First-principles data

Calculations on trigonal platinum palladium silicide PtPdSi (space group P3m1) with GGA-PBE yield a volume of 15.6 A^3/atom.

Calculations on orthorhombic intermetallic FeCo2Pt (space group Pmmm) with GGA-PBEsol yield a volume of 11.9 A^3/atom.

With SevenNet-0 (machine-learned potential), we obtain for monoclinic ordered MgSe0.4Te0.6 (space group Cm) a volume of 31.2 A^3/atom.

With SevenNet-l3i5 (machine-learned potential), we obtain for CuPt-type GaAs0.5Sb0.5 a volume of 26.5 A^3/atom.

With GGA-PBEsol, we obtain for rhombohedral cadmium indium aluminum oxide CdInAlO4 (space group R3m) a volume of 12.3 A^3/atom.

Calculations on monoclinic RbMnSO4 (space group P2_1/c) with PBE+U yield a volume of 18.4 A^3/atom.

With r²SCAN, we obtain for Hg2O (space group Pn-3m) (at 1.5 GPa) a volume of 22.7 A^3/atom.

With RPBE, we obtain for rhombohedral ordered Cd0.5Zn0.5Se (space group R3m) (+3% (0001) biaxial strain) a volume of 28.9 A^3/atom.

Calculations on trigonal Ge2SbAlTe5 (space group P3m1) with rev-vdW-DF2 yield a volume of 28.4 A^3/atom.

Calculations on kesterite Cu2ZnSnSe4 (space group I-4) with PET-OMat-S (machine-learned potential) yield a volume of 23.9 A^3/atom. In the lab, Cu2ZnSnSe4 (I-42m) shows a volume of 22.93 Å³/atom (diffraction).

With LDA, we obtain for Cd3Se2Te (space group P3m1) (+2% biaxial strain in the (0001) plane) a volume of 30.1 A^3/atom.

Calculations on monoclinic Pd2PSb2Cl (space group P2_1) with PET-OMat-S (machine-learned potential) yield a volume of 21.1 A^3/atom.